formula	space group	case	method	remark	result	experimental value
InGa<sub>4</sub>N<sub>3</sub>Bi<sub>2</sub>	R3m	-	GGA-PBEsol	-	average DOS within approximately ±0.2 eV of the Fermi level 0.274 states/eV per atom	-
chalcopyrite AgGaS<sub>2</sub>	-	(100) in-plane biaxial strain of +1.2%	r²SCAN0	-	energy at which optical absorption first reaches 10 per micrometre 4.269 eV; optical reflectivity at a wavelength of 589 nm 16.52 %; refractive index at 589 nm 2.370; extinction coefficient k at 589 nm 0.000; refractive index at 193 nm 2.847; extinction coefficient k at 193 nm 1.054	unstrained AgGaS2 (chalcopyrite, I-42d): refractive index 2.4
FePtNi<sub>14</sub>	Amm2	-	r²SCAN	-	E<sub>f</sub> -0.02 eV atom⁻¹	-
UCoGa<sub>5</sub>	P4/mmm	(001) in-plane biaxial strain of +1.5%	HSE06	-	cell volume per atom 17.0 Å³ per atom	unstrained UCoGa5 (P4/mmm): volume 17.21 Å³/atom (diffraction)
Fe5Pb	P4/mmm	spins alternating (110) planes	HSE06	doubtful: it includes the strain energy of another functional's geometry	energy relative to the ferromagnetically initialized state 437.4 meV per Fe atom	-
Sc<sub>6</sub>CoNi	Pmmm	uniaxial strain ε = +1.2% along [010]	GGA-PBEsol	-	longest center-to-vertex distance in the Sc coordination polyhedron 3.298 Å; ⟨ε<sub>⊥</sub>⟩ -0.439 %	-
MnCo<sub>2</sub>Ni<sub>9</sub>	P4/mmm	under 4 GPa pressure	HSE06	-	cell volume per atom 11.0 Å³ per atom	-
V<sub>4</sub>FeSe<sub>4</sub>	I4/m	-	r²SCAN	doubtful	cell volume per atom 16.9 Å³ per atom	-
Sc<sub>5</sub>P<sub>4</sub>S	I4/mmm	-	HSE06	-	E<sub>f</sub> -1.82 eV atom⁻¹	-
V<sub>3</sub>MoC<sub>4</sub>	P4/mmm	-	mBEEF	-	E<sub>f</sub> -0.30 eV atom⁻¹	-
WRu<sub>4</sub>Al<sub>3</sub>	I4/mmm	-	PBEsol+DMFT	-	largest persistent d-electron local moment in the paramagnet 0.049 μB; instantaneous d-shell moment (maximum over sites) 1.421 μB; quasiparticle mass renormalization 1.098	-
PtAgCuAl	Pmmm	(001) in-plane biaxial strain of -1.6%	GGA-PBEsol	-	cell volume per atom 14.0 Å³ per atom	-
Sr<sub>2</sub>Lu<sub>2</sub>O<sub>5</sub>	P4/mmm	-	HSE06	-	cell volume per atom 16.1 Å³ per atom	-
C<sub>2</sub>H<sub>12</sub>Ga<sub>2</sub>N<sub>2</sub>	P2<sub>1</sub>/c	-	LDA	doubtful	harmonic mean of the directional hole effective masses 2.780 mₑ	-
Ti<sub>6</sub>PtAl<sub>2</sub>	P-62m	-	MACE-MPA-0 (machine-learned potential)	-	elastic stiffness c44 63.73 GPa; Poisson's ratio (Voigt–Reuss–Hill average) 0.344; longitudinal acoustic velocity (polycrystalline average) 5.795 km s⁻¹; transverse acoustic velocity v<sub>T</sub> in polycrystalline form 2.825 km s⁻¹; θ<sub>D</sub> from elastic constants 368.1 K	-
MgMn<sub>2</sub>HfO<sub>6</sub>	R3	-	r²SCAN	-	E<sub>f</sub> -2.79 eV atom⁻¹	-
Sc<sub>4</sub>RuCo	I422	-	AM05	-	average DOS within approximately ±0.2 eV of the Fermi level 1.066 states/eV per atom	-
Co<sub>5</sub>Ti<sub>6</sub>	Immm	fixed Co<sub>5</sub>Al<sub>6</sub> cell	HSE06	-	average DOS within approximately ±0.4 eV of the Fermi level 0.666 states/eV per atom	-
TiMo<sub>8</sub>	I4/mmm	-	HSE06	-	average DOS within approximately ±0.2 eV of the Fermi level 0.380 states/eV per atom	-
CsRbCdNiF<sub>6</sub>	F-43m	collinear AFM, moments changing sign from one (111) plane to the next	HISS	doubtful: it includes the strain energy of another functional's geometry	energy with respect to the ferromagnetically initialized state -0.83 meV per Ni atom	-
TaRuCoAl	Pmmm	-	GGA-PBEsol	-	net spin moment 0.17 μB/atom	-
ordered AlAs<sub>0.2</sub>Sb<sub>0.8</sub>	I-4	-	r²SCAN	-	computed minimum direct band gap 1.967 eV	-
Cd<sub>2</sub>Mg<sub>3</sub>S<sub>3</sub>Se<sub>2</sub>	Imm2	(010) in-plane biaxial strain of +0.8%	r²SCAN	-	strain energy 0.783 meV atom⁻¹; avg. in-plane stress (+ = tension) 0.704 GPa	-
AgGaO<sub>2</sub>	Pna2<sub>1</sub>	(100) in-plane biaxial strain of +0.5%	GGA-PBEsol	-	median of the energy distribution of optical transitions 4.040 eV; strain energy 0.283 meV atom⁻¹; avg. in-plane stress (+ = tension) 0.764 GPa	-
Y<sub>2</sub>Ir<sub>6</sub>Al<sub>3</sub>B	P-6m2	-	GGA-PBEsol	-	cell volume per atom 15.9 Å³ per atom	-
Ni3Li3Ga2	Pmmm	-	PBEsol+DMFT	-	computed E<sub>g</sub> 0.00 eV	-
CrAlF<sub>6</sub>	P4/mmm	P4/mmm-ordered, unlike-pair fraction 33%	HISS	-	largest on-site spin moment 2.545 μB	-
V<sub>6</sub>MnCo	Cmmm	-	r²SCAN	-	longest center-to-vertex distance in the V coordination polyhedron 2.963 Å	-
IrBiS	P213	-3.6% uniaxial strain along [001], other dimensions held	HSE06	-	computed minimum direct band gap 1.741 eV; strain energy 24.50 meV atom⁻¹; uniaxial stress (tension positive) -11.66 GPa	-
α-O	C2/m	uniaxial strain ε = +2% along [010]	HSE06+D3	-	ρ 1.396 g/cm^3; shortest O nearest-neighbour distance 1.209 Å; longest center-to-vertex distance in the O coordination polyhedron 1.209 Å; ⟨ε<sub>⊥</sub>⟩ -0.612 %	unstrained O2 (α, C2/m): density 1538 kg/m³
C<sub>6</sub>HBr<sub>2</sub>N<sub>3</sub>O<sub>6</sub>	C2	-	PET-MAD-S 1.6+D3(BJ) (machine-learned potential)	-	lowest optical phonon frequency at Γ (imaginary shown as negative) 42.05 cm-1	-
C14 Mo<sub>2</sub>Co<sub>3</sub>Si	-	fixed Mn<sub>2</sub>Co<sub>3</sub>Si cell	GGA-PBEsol	-	compression modulus 334 GPa	-